Computed values

- tetragonal yttrium orthovanadate (P4/nbm): HSE12 calculated smallest direct gap 4.262 eV [measured: YVO4 (I41/amd): optical gap = 4.0 eV (absorption edge, approximate)]
- RbTlTe (R3m): PBE0 calculated smallest direct gap 2.973 eV
- trigonal BaBiAsO₆ (P312), cell parameters taken from SrBiAsO₆: HSE06 calculated smallest direct gap 3.399 eV
- orthorhombic Cu₂SiS₃ (Cmc2₁), under uniaxial strain of -1% in the [100] direction: HSE06 calculated smallest direct gap 2.702 eV, energy relative to the unstrained cell 0.539 meV/atom, uniaxial stress, positive in tension -0.986 GPa [measured: unstrained Cu2SiS3 (Cc): band gap = 2.56 eV (powder)]
- orthorhombic BaSrSb₂O₄Cl₂ (Amm2): HSE06 calculated smallest direct gap 4.084 eV
- Ga2TeS (P-3m1), +2.25% shear strain between [1-100] and [0001]: HSEsol calculated smallest direct gap 1.437 eV
- monoclinic strontium yttrium niobate (C2/m), cell parameters taken from Sr₂ScNbO₆: vdW-DF-cx calculated smallest direct gap 3.502 eV [measured: unstrained Sr2YNbO6 (P21/c): band gap = 3.9 eV (powder, diffuse reflectance)]
- V2O5 (Pmmn), on the lattice of Ta2O5: DD-r2SCANH calculated smallest direct gap 2.521 eV [measured: unstrained V2O5 (Pmmn): smallest direct gap = 2.3 eV (powder, diffuse reflectance)]
- rhombohedral Pb₃MgSe₂Te₂ (R3m): HSE06 calculated smallest direct gap 1.093 eV
- orthorhombic BiInS₃ (Cmc2₁): HSE06+D3(BJ) calculated smallest direct gap 2.388 eV, hole mass (harmonic mean over directions) 0.707 m_e, shear modulus (Hill average) 6.46 GPa, Young's modulus (Hill average) 18.39 GPa, Poisson's ratio (Hill average) 0.423 [measured: BiInS3 (Pnma): band gap = 1.3 eV (film, 500 nm, optical absorption)]
- tetragonal CaPb₂SnTe₄ (P4/mmm), cell parameters taken from SrPb₂SnTe₄: mBEEF calculated smallest direct gap 0.999 eV
- geikielite (magnesium titanate): HSE06 calculated smallest direct gap 5.365 eV [measured: band gap = 3.7 eV (298 K)]
- Li2AlIrO4 (P2/m), +1% biaxial strain in the (100) plane: HSE06 calculated smallest direct gap 3.652 eV
- Ca2SnO4 (Pbam), at 9 GPa: LDA calculated smallest direct gap 3.055 eV [measured: Ca2SnO4 (Pbam) at ambient pressure: band gap = 5.05 eV]
- rhombohedral Ba₂AlBiO₆ (R3̄), cell parameters taken from Ba₂ScBiO₆: HSE06 calculated smallest direct gap 0.611 eV
- ScNaTe2 (P-3m1): mBJ calculated smallest direct gap 1.679 eV
- orthorhombic Al₃P₂As (C222), under 3 GPa: r2SCAN0 calculated smallest direct gap 2.959 eV
- B2Cl3I3 (Pm), at 4.5 GPa: rVV10 calculated smallest direct gap 2.351 eV
- trigonal TiSi₂C₃ (P3m1), under 5 GPa: GLLB-SC calculated smallest direct gap 2.256 eV
- ScAl5N6 (P-4m2), +1.6% biaxial strain in the (110) plane, other dimensions held: HSE06 calculated smallest direct gap 3.918 eV
- monoclinic lutetium(III) selenide (C2/m): LDA calculated smallest direct gap 1.455 eV
- cubic Rb₂LiSbCl₆ (Fm3̄m): GW (G0W0 from r2SCAN) calculated smallest direct gap 5.311 eV
- NaClF2 (R-3m): WC calculated smallest direct gap 2.417 eV
- monoclinic Cu₃PSSe₃ (Cm): LDA (remark: doubtful: the gap is so narrow that the bands may be crossed or inverted) calculated smallest direct gap 0.181 eV